With HSE06 hybrid DFT, we obtain for Cu2BiInSe4 in I-42m, tetragonal a V/N of 26.6 A^3/atom.
With MACE-MPA-0 (machine-learned potential), we obtain for MnFe3PtNi in Pm a V/N of 12.6 A^3/atom.
With vdW-DF, we obtain for ZnCu3S4 in P-43m a V/N of 20.0 A^3/atom.
With SevenNet-l3i5+D3(BJ) (machine-learned potential), we obtain for In2SbAs in P-4m2 (+1% uniaxial strain along [110]) a V/N of 31.8 A^3/atom.
With DFT-LDA, we obtain for AuGa2PSe2 in I-4m2, tetragonal a V/N of 22.5 A^3/atom.
With r2SCAN meta-GGA, we obtain for Hf5Ti2N3 in R-3m, rhombohedral a V/N of 15.2 A^3/atom.
Calculations on CaLaAuSSe2 in Cmcm, orthorhombic with GAM yield a V/N of 26.6 A^3/atom.
With GFN1-xTB (tight binding), we obtain for Ga7AlN8 in Cm (at 2 GPa) a V/N of 12.6 A^3/atom.
With DFT (PBEsol), we obtain for AuCu3-type YTl3 a V/N of 25.6 A^3/atom. Experiment gives it a volume of 25.71 Å³/atom (diffraction).
With rev-vdW-DF2, we obtain for PtS2F2 in C2/m, monoclinic (P = 1.5 GPa) a V/N of 18.1 A^3/atom.
Calculations on Rh2Cu3 in R-3m, rhombohedral with OFR2 yield a V/N of 12.4 A^3/atom.
Calculations on Na2PtS2 in Immm, orthorhombic (uniaxial strain ε = -1.6% along [010]) with HSE06 hybrid DFT yield a V/N of 19.8 A^3/atom.
Calculations on Hf4VCN4 in I4mm, tetragonal with MS0 (remark: doubtful: the cell isn't fully relaxed) yield a V/N of 11.3 A^3/atom.
With HISS, we obtain for A15 Cr3Rh in Pm-3n (+0.5% biaxial strain in the (001) plane) a V/N of 12.0 A^3/atom.
Calculations on Sn3SSe5 in Cm, monoclinic with r2SCAN+D3(BJ) yield a V/N of 25.8 A^3/atom.
With PET-OMat-S (machine-learned potential), we obtain for NpIr2Si2 in P4/nmm, tetragonal (uniaxial strain ε = +1.5% along [001]) (remark: not the ground state) a V/N of 16.9 A^3/atom.
Calculations on Na2MgTiS4 in I-42m, tetragonal with r2SCAN meta-GGA yield a V/N of 21.0 A^3/atom.
Calculations on BeSe2 in Pnnm (at 4 GPa) with DFT (PBEsol) yield a V/N of 16.4 A^3/atom.
With r2SCAN meta-GGA, we obtain for NbMo2CrN2 in P4mm, tetragonal (remark: doubtful) a V/N of 12.1 A^3/atom.
With vdW-DF2, we obtain for KO3I in P21/m, monoclinic a V/N of 20.7 A^3/atom. When KO3I (P1) is measured, the volume is 17.78 Å³/atom (diffraction).
Calculations on Zn7S5Se2 in R-3m, rhombohedral (P = 4 GPa) with r2SCAN meta-GGA yield a V/N of 16.3 A^3/atom.
With GFN1-xTB (tight binding), we obtain for Bi3SbSeTe5 in R3m, rhombohedral (+2% biaxial strain parallel to (0001)) a V/N of 29.9 A^3/atom.
Calculations on Fe4PtPd2Ni3 in P4mm, tetragonal with MACE-MPA-0 (machine-learned potential) yield a V/N of 13.0 A^3/atom.
Calculations on TiIr2Al in Fm-3m, cubic with DFT-LDA yield a V/N of 13.9 A^3/atom.